Q: What does r2SCAN give for MnFeCo₃PtNi₂ in P2/m, monoclinic?
A: The volume is 11.9 Å³/atom.

Q: What does r2SCAN give for Ti3MoCo2Si3 in Amm2?
A: The volume is 13.5 Å³/atom.

Q: What does MACE-MPA-0 (machine-learned potential) give for IrCoZn6 in Pmm2?
A: The volume is 13.6 Å³/atom.

Q: What does SevenNet-l3i5 (machine-learned potential) give for NdSF in P4/nmm, tetragonal?
A: The volume is 18.2 Å³/atom.
When it is measured, the volume is 17.88 Å³/atom (diffraction).